Calculated properties

Calculations on monoclinic CuIn<sub>4</sub>Sb (copper indium antimonide) in No. 12 with PBEsol yield an E<sub>f</sub> of 0.1 eV per atom. Calculations on trigonal Ti<sub>2</sub>CO in No. 164 with PBEsol yield an E<sub>f</sub> of -1.8 eV per atom. Calculations on Mg3PCl3 in Pm-3m with r²SCAN (remark: without LO-TO splitting) yield an ω<sub>max</sub>(Γ) of 337 cm-1. With PET-MAD-S 1.6+D3(BJ) (machine-learned potential), we obtain for monoclinic KSbS<sub>2</sub> in No. 15 (uniaxially strained by -1.5% along [010]) an average lattice thermal conductivity at room temperature of 1.621 W/m·K and a κ<sub>l</sub>,avg (300 K, no isotope scattering) of 1.626 W/m·K. As measured, unstrained KSbS2 (C2/c) has a thermal conductivity of 1.58 W/(m K) (300 K). Calculations on PbZn4Te2Se3 in Cm with r²SCAN yield a static dielectric constant ε<sub>0</sub> of 12. With AM05, we obtain for hexagonal Mo<sub>4</sub>SiC<sub>2</sub>P in No. 187 an E<sub>f</sub> of -0.2 eV per atom. With PBEsol, we obtain for YSc3In2N6 in P3m1 (+4.5% biaxial strain in the (10-10) plane, other dimensions held) a lowest Γ-point phonon frequency excluding acoustic modes (imaginary reported as negative) of 50.67 cm-1. Calculations on tetragonal Ti-Pt compound Ti<sub>2</sub>Pt<sub>3</sub> in No. 139 with PBEsol (remark: without LO-TO splitting) yield an ω<sub>max</sub>(Γ) of 285 cm-1. Calculations on VTa3CN3 in P3m1 with HSE06 yield an atomic volume of 10 Å³/atom. With optPBE-vdW, we obtain for antiperovskite SnCa<sub>3</sub>O ((110)-plane biaxial strain: +1.5%) a lowest Γ-point phonon frequency excluding acoustic modes (imaginary reported as negative) of 99.95 cm-1. With HSEsol, we obtain for Yb6LuScO2 in Fm-3m an atomic volume of 25 Å³/atom. Calculations on orthorhombic Sr<sub>2</sub>HfS<sub>4</sub> (strontium hafnium sulfide) in No. 55 with AM05 (remark: doubtful: it includes the strain energy of another functional's geometry) yield an E<sub>f</sub> of -1.8 eV per atom. With GFN1-xTB (tight binding), we obtain for monoclinic In<sub>4</sub>NP<sub>2</sub>As in No. 6 a largest normal-mode wavenumber at the simulation cell's Brillouin-zone center of 397.6 cm-1. With r²SCAN, we obtain for orthorhombic Zr<sub>2</sub>VN (zirconium vanadium nitride) in No. 71 an atomic volume of 16 Å³/atom. Calculations on rhombohedral AuKICl in No. 160 with PBEsol yield a static dielectric constant ε<sub>0</sub> of 4. Calculations on Hg2SnSiP4 in I-4 with PBEsol yield a C13 of 60.10 GPa, a C33 of 101.8 GPa, a C44 of 47.82 GPa, a ν (Hill average) of 0.294, a longitudinal sound speed in the polycrystalline material of 4.470 km s⁻¹ and a polycrystalline transverse sound velocity of 2.414 km s⁻¹.